First-principles data

crystal  symmetry  case  theory  remark  result  experimental value
FeSc3N  Pm-3m  -  PET-OMat-S (machine-learned potential)  -  arithmetic mean of the Voigt and Reuss shear moduli 60.01 GPa; Hill-averaged Young's modulus 148.5 GPa; C11 174.4 GPa; C12 53.86 GPa; C44 59.86 GPa; νH 0.237  -
Zr2AgZn  P4/mmm  -  r2SCAN meta-GGA  without LO-TO splitting  highest Γ-point phonon frequency 183 cm⁻¹  -
Co4AlIn2Ge  Pmmm  +4.5% biaxial strain in the (001) plane  PBEsol+SOC  -  DOS within ~0.2 eV of EF 0.602 states/eV per atom; maximum site-projected spin moment 0.626 Bohr magnetons; maximum absolute site-resolved orbital moment m_orb 0.039 Bohr magnetons  -
P₂STe₂  R3̄m  -  PET-OMat-S+D3(BJ) (machine-learned potential)  -  bulk modulus 52 GPa  -
Al₄As₂PSb  P4̄2m  -  r2SCAN meta-GGA  -  bulk modulus 73 GPa  -
BaSb₂Sr₂  P3̄m1  -  DFT (PBEsol)  -  reciprocal of the direction-averaged inverse hole effective mass 0.246 mₑ; arithmetic mean of the Voigt and Reuss shear moduli 14.77 GPa; Hill-averaged Young's modulus 37.92 GPa; C11 58.33 GPa; C12 23.46 GPa  -
PtRh₂Sc₃  P4/mmm  -  DFT-LDA  doubtful  DOS within ~0.2 eV of EF 0.475 states/eV per atom  -
La₄OZn₂  I4/mmm  -  DFT (PBEsol)  -  C33 98.06 GPa; C44 10.54 GPa; νH 0.346; longitudinal sound speed in the polycrystalline material 3.678 km s⁻¹; vt (polycrystal) 1.785 km s⁻¹; θD from elastic constants 202.1 K  -
BaO₂Zn  Cmcm  -1% biaxial strain in the (010) plane  DFT (PBEsol)  -  strain-induced change in total energy 1.665 meV/atom; average in-plane stress (σxx + σyy)/2 (tensile > 0) -1.784 GPa  -
Cl₆Fr₂GaNa  Fm3̄m  -  PET-MAD-S 1.6 (machine-learned potential)  -  enthalpy of formation -1.93 eV/atom  -
ordered Sn₀.₃₇₅Si₀.₁₂₅Ge₀.₅  Cm  at 2 GPa  GFN1-xTB (tight binding)  without LO-TO splitting  highest Γ-point phonon frequency 318 cm⁻¹  -
Si  C2/m  at 1 GPa  SCC-DFTB (tight binding)  -  cell volume per atom 21.0 A^3/atom  Si (Fd-3m) at ambient pressure: volume 20.02 Å³/atom (diffraction)
As₄Ca₃Cu₂Sn₂  P3̄m1  -  HSE06 hybrid DFT  -  enthalpy of formation -0.76 eV/atom  -
Co2Pt3Cu  P4/mmm  -  HSE06 hybrid DFT  -  DOS within ~0.4 eV of EF 0.325 states/eV per atom; spin polarization around the Fermi energy -22.89 %; maximum site-projected spin moment 2.485 Bohr magnetons  -
KScTe₂  P3̄m1  -  DFT-LDA  -  cell volume per atom 30.1 A^3/atom  -
HfPdNiGa  F-43m  -  r2SCAN meta-GGA  -  mass per unit volume 11.46 g cm⁻³; average nearest-neighbor distance ⟨dNN⟩ 2.689 Å; a-axis lattice constant 6.210 Å; average of the 8 shortest interatomic distances from the Hf site 2.689 Å  -